{"formula": "SrYGaO₄", "sg": "I4mm", "case": "under an applied pressure of 16 GPa", "xc": "DFT (PBE)", "relative volume variation [%]": -8.880}
{"formula": "L10 NiFe", "sg": "P4/mmm", "expt.": "Fe0.5Ni0.5 (alloy, Fm-3m): ordered moment = 2.54 μB (single crystal, for Fe, 300 K, disordered, neutron scattering)", "xc": "DFT (r2SCAN)", "DOS within ~0.2 eV of EF [states/eV per atom]": 0.593, "mean Fermi speed [10⁵ m/s]": 5.315, "spin polarisation in the vicinity of the Fermi level [%]": -56.59, "highest spin magnetic moment among all atomic sites [Bohr magnetons]": 2.912}
{"formula": "Lu₂AlAs₃", "sg": "P6̄m2", "xc": "PET-MAD-S 1.6 (machine-learned potential)", "enthalpy of formation [eV/atom]": -1.03}
{"formula": "Sb2Se3", "case": "sheet, -1% biaxial strain in its plane", "xc": "MS2", "ionization potential [eV]": 5.28}
{"formula": "ordered Hg₀.₂₅Zn₀.₇₅Te", "sg": "Amm2", "xc": "DFT (LDA)", "CBM effective mass [m0]": 0.06}
{"formula": "NbW₃S₈", "sg": "Pmm2", "case": "-2.4% axial strain in the [001] direction", "xc": "PBE+D3(BJ)", "DOS within ~0.4 eV of EF [states/eV per atom]": 0.234, "energy relative to the unstrained structure [meV per atom]": 7.542, "tension-positive uniaxial stress [GPa]": -5.642}
{"formula": "ordered Mg₀.₅Zn₀.₅Te₀.₂₅Se₀.₇₅", "sg": "Fmm2", "xc": "DFT (PBE)", "enthalpy of formation [eV/atom]": -0.88}
{"formula": "ordered W₀.₅Mo₀.₅Ru₃", "sg": "P6̄m2", "case": "biaxial ε∥ = -1%, (0001) plane", "xc": "DFT (PBEsol)", "lattice parameter along the a axis [angstrom]": 5.386, "c-axis length [angstrom]": 4.343, "ρ [g/cm³]": 13.48, "average distance from each atom to its closest neighbor [angstrom]": 2.670, "smallest first-neighbour distance of ruthenium [angstrom]": 2.669, "longest Ru–neighbour distance in the first coordination sphere [angstrom]": 2.705}
{"formula": "SnSi₅Ge₆", "sg": "Pmm2", "xc": "GFN1-xTB (tight binding)", "remark": "without LO-TO splitting", "ω_max(Γ) [1/cm]": 346}
{"formula": "wurtzite GaAs", "sg": "P63mc", "case": "+2.4% biaxial strain in the (0001) plane, other dimensions held", "expt.": "GaAs (P63mc): highest zone-centre phonon = 267 cm⁻¹ (nanostructure, Raman scattering at room temperature)", "xc": "Tersoff (force field)", "remark": "without LO-TO splitting", "ω_max(Γ) [1/cm]": 330}
{"formula": "ordered HgS₀.₅Se₀.₅", "sg": "P3m1", "case": "under biaxial strain of +3% in the (0001) plane, other dimensions fixed", "xc": "DFT (PBE)", "energy relative to the unstrained structure [meV per atom]": 17.58, "average in-plane stress (tensile positive) [GPa]": 2.974}
{"formula": "ordered Ge₀.₂₅Si₀.₇₅O₂", "sg": "C2", "case": "-2.4% [100] uniaxial strain, lateral dimensions fixed", "xc": "DFT (LDA)", "hole eff. mass (directional harmonic avg.) [m0]": 2.422}